DFT results

LiI (Fm-3m)
functional: PBE+D3
remark: without LO-TO splitting
ω$_{max}$(Γ): 166 1/cm
measured: LiI (Fm-3m): highest zone-centre phonon = 144 cm⁻¹ (film, far-infrared transmission)

rhombohedral Bi$_6$GeTe$_{10}$ (R-3m)
functional: r²SCAN+rVV10
remark: without LO-TO splitting
ω$_{max}$(Γ): 151 1/cm

Nb2Co7 (Fmmm)
functional: r²SCAN
remark: without LO-TO splitting
ω$_{max}$(Γ): 383 1/cm